According to DFT-r2SCAN, the zirconium aluminum carbide Zr2Al4C5 in R-3m has a mean atomic volume of 12.0 Å³/atom. Measurements on Zr2Al4C5 (R3m) find a volume of 11.86 Å³/atom (diffraction).

At the DFT-PBEsol level, Mg2B2O5 in P-1 shows a magnetic moment of 0.00 μB per atom.